DFT results

α-quartz silica (P3_221, no. 154) (+2% (0001) biaxial strain, out-of-plane dimension fixed) was studied in r2SCAN, where its calculated lowest direct bandgap equals 6.769 eV. As measured, unstrained SiO2 (P42/mnm) has an optical gap of 8.75 eV (single crystal, 290 K, optical absorption threshold). Within HSE12s, MnGaGe (P4/nmm, no. 129) is found to have a net magnetic moment μ of 1.39 μB/atom. As measured, it has a saturation moment per atom of 0.553 μB (Cu2Sb type). Cu2CaGeTe4 (I-42m, no. 121) (-2.4% (100) biaxial strain, out-of-plane dimension fixed) was studied in HSE06 (remark: without LO-TO splitting), where its highest phonon wavenumber at q = 0 (without LO–TO splitting) equals 250 cm^-1. hexagonal molybdenum phosphide (+1.2% shear deformation between [11-20] and [0001]) was studied in GW (G₀W₀@PBEsol), where its density of states N(E) averaged over approximately EF ± 0.2 eV equals 0.406 states/eV per atom and its Fermi-surface average of vF equals 6.258 10⁵ m/s. Ta2WVC4 (Pmm2, no. 25) was studied in PBEsol, where its K0 equals 325 GPa. Within r2SCAN, TaTiN2 (Pmc21) is found to have a density ρ of 8.550 g/cm^3, a mean nearest-neighbour distance of 2.011 Å, a cell parameter a of 3.217 Å, a unit cell dimension b of 5.590 Å, a cell parameter along the c axis of 5.548 Å and a ⟨d⟩ from the Ti site to its 4 NNs of 2.023 Å. Within r2SCAN, LaCoAl5 (P4/mmm, no. 123) is found to have a density of states N(E) averaged over approximately EF ± 0.2 eV of 0.256 states/eV per atom, a Voigt–Reuss–Hill shear modulus of 68.33 GPa, a polycrystalline Young's modulus (Hill) of 163.0 GPa, a single-crystal elastic constant C11 of 187.5 GPa, a single-crystal elastic constant C12 of 41.22 GPa and a single-crystal elastic constant C13 of 35.86 GPa. In2PbI3Cl3 (P1, no. 1) was studied in PBEsol, where its K0 equals 9 GPa.